formula  symmetry  system  theory  remark  result  observed
Ge5S3Se7  P3m1, No. 156  -  optB88-vdW  -  calculated band gap Eg 0.00 eV  -
CaSnZr2S6 (calcium tin zirconium sulfide)  P4/mmm, No. 123  -  SevenNet-l3i5 (machine-learned potential)  -  formation enthalpy -1.11 eV per atom  -
Sr2BiNbO6  I4/m  at 5 GPa  LDA  -  calculated direct band gap 2.051 eV  -
SnZrNb2O8 (tin zirconium niobium oxide)  Pmm2, No. 25  -  PBEsol  doubtful  density of states within about 0.4 eV of the Fermi energy 0.495 states/eV per atom  -
cubic perovskite BiAlO3  Pm-3m  -  TPSS  doubtful: it includes the strain energy of another functional's geometry  formation enthalpy -2.16 eV per atom  -
CaPbTi2O6 (calcium lead titanium oxide)  Pmm2, No. 25  at the lattice parameters of SrPbTi2O6  PBE  -  calculated direct band gap 2.860 eV  -
Cs2PbF6 (cesium lead fluoride)  Fm-3m, No. 225  -  PBE  -  V/N 23.7 Å^3/atom  -
Hf2ZrTiO8 (hafnium zirconium titanium oxide)  Pmm2, No. 25  under an applied pressure of 1.5 GPa  SCAN  doubtful  electron effective mass m* 3.35 m₀  -
TiZrC2  P4/mmm  -  PBEsol  -  density of states within about 0.2 eV of the Fermi energy 0.158 states/eV per atom  -
KLaRu2O6 (potassium lanthanum ruthenium oxide)  P4/mmm, No. 123  applied [110]–[001] shear of +2.4%  AM05  doubtful  maximum spin magnetic moment on a single atom 0.001 Bohr magnetons  -
intermetallic FeCoNi  P3m1, No. 156  (0001) biaxial strain, ε = +1%  PBE  -  V/N 11.3 Å^3/atom  -
wurtzite zinc(II) oxide  -  under uniaxial strain of -0.5% in the [11-20] direction  PET-MAD-S 1.6 (machine-learned potential)  -  V/N 11.8 Å^3/atom  unstrained ZnO (P63mc): volume = 11.90 Å³/atom (298 K, diffraction)